HSE06 hybrid DFT predicts that CdNbAu2 (space group P4/mmm) (remark: without LO-TO splitting) has a maximum zone-center phonon frequency (no LO-TO splitting) of 186 cm^-1.
DD-RSH-CAM predicts that tetragonal Ga5PAs4 (space group I-4m2) (+0.8% equibiaxial strain in (001)) has a theoretical direct gap E_g,dir of 1.440 eV. Measurements on unstrained Ga5PAs4 (alloy, F-43m) find a band gap of 1.62 eV (300 K).